crystal & symmetry & system & method & remark & V/N [Å3/atom] & expt. \\
\hline
Ba1 O3 Zr1 & I4/mcm & ε$_{biax}$ = +1.5% in the (001) plane & r²SCAN-L & doubtful & 15.2 & unstrained Ba1 O3 Zr1 (Pm-3m): volume = 14.73 Å³/atom (diffraction) \\
trigonal BaSi$_2$ & - & ε$_{biax}$ = -1.5% in the (0001) plane & r²SCAN & - & 25.0 & unstrained BaSi2 (P-3m1): volume = 25.20 Å³/atom (diffraction) \\
La4RuCu & Cmmm & - & GGA-PBEsol & - & 31.8 & - \\
Ga2 S6 Sr3 & I4/mmm & - & GGA-PBEsol & - & 23.3 & - \\
Hg2 Se3 Zn1 & P3m1 & 2 GPa & DFT-LDA & - & 24.9 & - \\
N1 Nb1 S1 & P2$_1$/c & - & r²SCAN+D3(BJ)-ATM & - & 13.9 & - \\
Al1 Zr5 & Cmmm & - & r²SCAN & - & 21.8 & - \\
orthorhombic ZrMo$_2$O$_8$ & - & - & PET-MAD-S 1.6 (machine-learned potential) & - & 18.1 & volume = 17.87 Å³/atom (diffraction) \\
Ag1 Ba1 Ga2 In1 & Imm2 & - & r²SCAN & - & 24.6 & - \\
BaNi2Ti2O7 & I4/mmm & - & GGA-PBEsol & not the ground state & 10.9 & - \\
Al2 Mo5 Pt1 & P$\bar{4}$m2 & - & EAM (force field) & - & 16.3 & - \\
O1 Ra1 & P6$_3$/mmc & - & r²SCAN-L & - & 22.6 & - \\
Ru1 Si2 Zr2 & Immm & - & TM & - & 16.5 & - \\
Cu1 Si1 Y1 & P$\bar{6}$m2 & - & GGA-PBEsol & - & 18.0 & Cu1 Si1 Y1 (P63/mmc): volume = 18.49 Å³/atom (diffraction) \\
zincite (ZnO) & - & ε$_{biax}$ = +0.8% in the (11$\bar{2}$0) plane & r²SCAN & - & 12.0 & unstrained ZnO (P63mc): volume = 11.90 Å³/atom (293 K, diffraction) \\
MoRuNiAl & F-43m & - & PET-OMat-S (machine-learned potential) & - & 13.7 & - \\